Simulation summary

According to r²SCAN+SOC, Ag2YbLiSb2 (P-3m1, No. 164) (remark: doubtful: the average over energy may be far from the value at the Fermi level itself, and can even change the other way) has a density of electronic states g(E) within roughly 0.2 eV on either side of the Fermi level of 1.799 states/eV per atom.
According to GGA-PBEsol, SrCuCd2F8 (Cmmm) has a net magnetic moment μ of 0.08 Bohr magnetons per atom.
At the GW (G₀W₀@HSE06) level, Ca3SiO (Pnma) (at 1.5 GPa) shows a computed band gap Eg of 0.91 eV. Measurements on Ca3SiO (Pnma) at ambient pressure find a band gap of 0.87 eV (powder, diffuse reflectance).
According to GGA-PBEsol, Fe3VTa2 (R-3m, No. 166) (+4.5% biaxial strain in the (0001) plane) has a cell length a of 5.086 Å, a lattice constant c of 10.82 Å, a density of 11.93 g/cm3, a mean nearest-neighbor separation of 2.434 Å, a shortest V–X distance (X in the first shell) of 2.326 Å and a maximum first-shell V–neighbour separation r_max of 2.326 Å.
At the N12 level, KRbS5 (Cm, No. 8) (on the lattice of RbKSe5) shows a direction-averaged hole mass mh (harmonic mean) of 1.052 m₀.
According to r²SCAN, Bi2PbGa (Fm-3m, No. 225) has a V/N of 28.8 A^3/atom.
At the PET-OMat-S (machine-learned potential) level, ZnFeMnMo (F-43m, No. 216) (on the lattice of MoMnFeAl) shows a shear modulus (VRH average) of 81.79 GPa, a modulus of elasticity (Hill average) of 216.8 GPa, a stiffness matrix element C11 of 268.9 GPa, a stiffness matrix element C12 of 175.4 GPa, a stiffness matrix element C44 of 118.9 GPa and a νH of 0.325.
At the rVV10 level, C17H10FN3O2 (P-1, No. 2) (at 4.5 GPa) (remark: without LO-TO splitting) shows a highest phonon wavenumber at q = 0 (without LO–TO splitting) of 3220 1/cm.
According to GGA-PBEsol, Pb5Se2S2Te (Immm, No. 71) has an E_form of -0.48 eV atom⁻¹.
At the HSE level, Ni2Pt3Fe (P1, No. 1) (Cm order) shows a computed band gap Eg of 0.00 eV.
At the TM level, GaPtIrFe (F-43m, No. 216) shows an E_form of -0.28 eV atom⁻¹.
At the rev-vdW-DF2 level, Sn2CdLu (P4/nmm, No. 129) shows a density of electronic states g(E) within roughly 0.2 eV on either side of the Fermi level of 0.441 states/eV per atom.
At the r²SCAN level, Ru4Ta (I4/m, No. 87) shows a density of 13.42 g/cm3, a mean nearest-neighbor separation of 2.631 Å, a cell length a of 6.137 Å, a lattice constant c of 3.844 Å and a ⟨d⟩ from the Ru site to its 12 NNs of 2.731 Å.
According to GGA-PBEsol, InSbS3Se (P1, No. 1) (remark: doubtful: it relaxed to a cell whose proportions differ from the given one's by over 8%) has a low-frequency dielectric constant of 14.8.
At the PET-OMat-S (machine-learned potential) level, MoAg2LiO3F3 (R3, No. 146) shows a V/N of 13.8 A^3/atom.
According to mBEEF, SnPd2Sb (Amm2, No. 38) (remark: doubtful: it includes the strain energy of another functional's geometry) has an E_form of -0.50 eV atom⁻¹.
At the AM05 level, Pd4NiAgIn6 (I4/mmm) (remark: doubtful: it includes the strain energy of another functional's geometry) shows an E_form of -0.36 eV atom⁻¹.
At the HSE level, MgVF6 (C2/m) (C2/m order with 100% unlike pairs) shows a computed band gap Eg of 3.22 eV.
According to RS-DDH, C2N2O6S2 (C2/c, No. 15) (at 6 GPa) has a computed band gap Eg of 6.63 eV.
At the HSE level, Zr3Sr4O10 (I4/mmm, No. 139) (+2% uniaxial strain along [100]) shows a lattice constant c of 29.07 Å, a density of 5.150 g/cm3, a mean nearest-neighbor separation of 2.206 Å, a shortest Zr–X distance (X in the first shell) of 2.056 Å, a maximum first-shell Zr–neighbour separation r_max of 2.110 Å and a mean lateral strain ε_lat of -0.384 %.
At the PET-MAD-S 1.6+D3(BJ) (machine-learned potential) level, AlCd2AgS4 (I-42m, No. 121) shows a stiffness matrix element C44 of 25.21 GPa, a νH of 0.375, a speed of sound (longitudinal, polycrystalline) of 4.475 km/s, an isotropic aggregate VS of 2.001 km/s and a Debye temperature (elastic) of 236.8 K.
At the r²SCAN+rVV10 level, 3R-MoS2 (+4.5% shear strain between [1-100] and [0001]) shows a computed Eg^dir of 1.926 eV.
According to r²SCAN, VNi2Si (P21/m) (at 15 GPa) has a maximum first-shell Ni–neighbour separation r_max of 2.676 Å and a change in cell volume of -5.904 %.
According to SCAN, B5SbAs4 (R3m) has a direction-averaged hole mass mh (harmonic mean) of 0.273 m₀.
At the MVS level, ScB4As5 (I-4, No. 82) shows a computed Eg^dir of 2.011 eV.
According to optPBE-vdW, Ga8Si3GeO4 (C2, No. 5) (+3% biaxial strain in the (100) plane, other dimensions held) has a computed band gap Eg of 0.00 eV.
At the HSE level, Al4Li3RbH4 (Pm, No. 6) (on the lattice of RbLi3Ga4H4) shows a computed Eg^dir of 0.828 eV.
According to MS0, InLa3Mg2 (Cmmm, No. 65) (remark: doubtful: it includes the strain energy of another functional's geometry) has an E_form of -0.30 eV atom⁻¹.
At the MACE-MPA-0 (machine-learned potential) level, Ta2Ir2Al (P4/mbm) (remark: without LO-TO splitting) shows a highest phonon wavenumber at q = 0 (without LO–TO splitting) of 175 1/cm.
At the HSEsol level, TaNiGa (Cmcm) shows a computed band gap Eg of 0.00 eV.
According to GGA-PBEsol, AuBSe2 (I-42d) (remark: doubtful) has a direction-averaged hole mass mh (harmonic mean) of 0.207 m₀.
According to DFT-LDA, Zn3Mn2Hf (P4/mmm, No. 123) (on the lattice of HfTi2Zn3) has a computed band gap Eg of 0.00 eV.